r2SCAN predicts that CdMnSe₂ (#6) (+1% equibiaxial strain in (100)) has a highest spin moment of any atom of 4.394 Bohr magnetons, a strain-induced change in total energy of 1.428 meV atom⁻¹ and a mean in-plane stress (negative in compression) of 0.829 GPa.
HSE06 predicts that MnCl₂ (#12) has a highest spin moment of any atom of 4.480 Bohr magnetons.
PBEsol gives cubic K₂ReCl₆ (remark: not the ground state) a highest spin moment of any atom of 1.755 Bohr magnetons. When K2ReCl6 (Fm-3m) is measured, the ordered moment is 2.7 μB (for Re, neutron diffraction).
PBE+U predicts that CsNiGeO₄ (#173) has a highest spin moment of any atom of 2.110 Bohr magnetons.
PBE+U gives MoCrO3F2 (P21/m) a highest spin moment of any atom of 3.730 Bohr magnetons.
PBEsol gives Fe5Co4Ni (R-3m) (+2.25% biaxial strain in the (0001) plane) a highest spin moment of any atom of 2.731 Bohr magnetons and a mean in-plane stress (negative in compression) of 9.310 GPa.
PBE+U predicts that Gd₃Fe₂Pt₅Sb₄ (#12) has a highest spin moment of any atom of 6.910 Bohr magnetons.
PBE gives NaNi3C (P6/mmm) a highest spin moment of any atom of 0.000 Bohr magnetons.
MS2 predicts that a sheet of HfVS4 (+4% biaxial strain in its plane) has a highest spin moment of any atom of 1.057 Bohr magnetons.
r2SCAN gives LiNiMo2O8 (C2/c) a highest spin moment of any atom of 1.830 Bohr magnetons.
r2SCAN predicts that Ca₂CdCo₃O₆ (#69) has a highest spin moment of any atom of 2.600 Bohr magnetons.
PBE gives CsMnCl₃ (#166) (uniaxially strained by +3% along [11̄00], zero transverse strain) (remark: not the ground state) a highest spin moment of any atom of 4.830 Bohr magnetons.
PBEsol predicts that layered Li2MnO3 (C2/m) (at 12 GPa) has a highest spin moment of any atom of 2.734 Bohr magnetons. As measured, Li2MnO3 (C2/m) at ambient pressure has an ordered moment of 2.296 μB (single crystal, for Mn, 10 K, single-crystal neutron diffraction).
PBE+U gives Ba₂NiWO₆ (#225) a highest spin moment of any atom of 1.727 Bohr magnetons. Measurements on it find an ordered moment of 2.3 μB (perovskite, for Ni, neutron diffraction).
r2SCAN gives thortveitite-type Mn₂V₂O₇ (+3% (100) biaxial strain, out-of-plane dimension fixed) a highest spin moment of any atom of 4.438 Bohr magnetons, a strain-induced change in total energy of 16.82 meV atom⁻¹ and a mean in-plane stress (negative in compression) of 6.917 GPa. Measurements on unstrained Mn2V2O7 (alpha, triclinic, P-1) find an ordered moment of 5.19 μB (single crystal, for Mn, 4 K, single-crystal neutron diffraction refinement).
PBEsol gives Li₂NiW₂O₈ (#2) (-1.5% equibiaxial strain in (010)) a highest spin moment of any atom of 1.510 Bohr magnetons, a strain-induced change in total energy of 3.898 meV atom⁻¹ and a mean in-plane stress (negative in compression) of -3.617 GPa. Experiment gives unstrained Li2NiW2O8 (triclinic, P-1) an ordered moment of 1.8 μB (for Ni, 1.5 K, neutron powder diffraction).
r2SCAN predicts that LiCrMn₃O₈ (#160) has a highest spin moment of any atom of 3.020 Bohr magnetons.
r2SCAN gives Mg₃FeSi₂O₈ (#26) (-1% equibiaxial strain in (001)) a highest spin moment of any atom of 3.657 Bohr magnetons, a strain-induced change in total energy of 2.153 meV atom⁻¹ and a mean in-plane stress (negative in compression) of -3.053 GPa.
r2SCAN predicts that BaPbMn2O6 (P-6m2) has a highest spin moment of any atom of 2.839 Bohr magnetons.
PBE+U gives cubic SrVO3 (Pm-3m) (at 12 GPa) (remark: doubtful) a highest spin moment of any atom of 1.110 Bohr magnetons.
PBE gives Ni₃TeO₆ (#146) a highest spin moment of any atom of 1.541 Bohr magnetons. Experiment gives it an ordered moment of 2.03 μB (for Ni, neutron powder diffraction).
PBE+U predicts that Li₂VCrO₄ (#15) has a highest spin moment of any atom of 2.960 Bohr magnetons.
r2SCAN predicts that CaMn₂Ta₂O₉ (#36) has a highest spin moment of any atom of 3.790 Bohr magnetons.
PBE+U gives Pb₂NiF₆ (#64) a highest spin moment of any atom of 1.840 Bohr magnetons.
PBEsol predicts that Bi₂FeAlO₆ (#123) (under 3 GPa) (remark: doubtful) has a highest spin moment of any atom of 1.866 Bohr magnetons.
PBE+U gives Eu5Ga2Al3Sn (P-6m2) a highest spin moment of any atom of 6.770 Bohr magnetons.
HSE06 predicts that Li₂NiMn₃O₈ (#166) (+1% equibiaxial strain in (0001)) (remark: not the ground state) has a highest spin moment of any atom of 2.717 Bohr magnetons. In the lab, unstrained LiNi0.5Mn1.5O4 (cation-ordered cubic spinel, P4332) shows an ordered moment of 2.8 μB (for Mn, 5 K, neutron powder diffraction).
r²SCAN+rVV10 gives InCrBr3 (P21/c) a highest spin moment of any atom of 3.785 Bohr magnetons.
r2SCAN predicts that ErNi4Ag (F-43m) (-1% biaxial strain in the (001) plane) has a highest spin moment of any atom of 2.858 Bohr magnetons and a mean in-plane stress (negative in compression) of -2.191 GPa.
PBE0@PBE predicts that KMoIn₂F₆ (#225) has a highest spin moment of any atom of 2.444 Bohr magnetons.
PBE+U gives Ba₃Fe₂O₅ (#71) a highest spin moment of any atom of 3.690 Bohr magnetons.
r²SCAN+rVV10 gives La₂FeAlO₆ (#47) (remark: doubtful) a highest spin moment of any atom of 3.856 Bohr magnetons.